First-principles data

Crystal, Space group, System, Method, Calculated bandgap energy [eV], observed
Pb₄Cu₄TeSSe₄, "P1̄, triclinic", -2.4% biaxial strain in the (100) plane, vdW-DF3-opt2, 0.00, -
TaNbMo12, R-3, +0.75% biaxial strain in the (0001) plane, hybrid DFT (HSE06), 0.00, -
Ge₃Cl₈, "F4̄3c, cubic", -, M05, 5.38, -
1T-niobium(IV) selenide, -, -2.4% uniaxial strain along [1-100], HSE06+D3(BJ), 0.00, "unstrained NbSe2 (trigonal prismatic polymorph): band gap = 0 eV (a metal, no gap)"
MnPbF₆, "P1̄, triclinic", on the lattice of MnSnF6, hybrid DFT (HSE06), 4.12, -
C6Cl4O2, P21/c, -, DD-PBE0, 3.69, -
khatyrkite (Al₂Cu), -, -1.2% biaxial strain in the (100) plane, hybrid DFT (HSE06), 0.00, "unstrained Al2Cu (Al2Cu type, I4/mcm): band gap = 0 eV (a metal, no gap)"
ordered CdSe₀.₇₅Te₀.₂₅, "P4/mmm, tetragonal", -, hybrid DFT (HSE06), 0.00, -
CuAl2S3I, Cm, +4.5% uniaxial strain along [100], hybrid DFT (HSE06), 2.68, -
HgBrI, "Cmc2₁, orthorhombic", at 4 GPa, DSH, 2.17, "HgBrI (alloy, Cmc21) at ambient pressure: band gap = 2.7 eV (approximate absorption edge from UV-vis diffuse reflectance)"
Hf₂SnS₂Se₄, "P3m1, trigonal", at 1 GPa, HSE06+D3, 1.01, -
VNi₃Se₄, "P4̄2m, tetragonal", "+2% biaxial strain in the (001) plane, other dimensions held", MS0, 0.00, -
LaAg₅Se₄, "C2/m, monoclinic", -, r²SCAN-L, 0.00, -
IrAgCu2Al4, P3m1, +1.6% uniaxial strain along [0001], HSEsol, 0.00, -
Zr4RuSi4, C2/m, +3.6% shear strain between [010] and [001], DFT (PBEsol), 0.00, -
CoPt₄Ni₃, "I4/mmm, tetragonal", at 4.5 GPa, WC, 0.00, -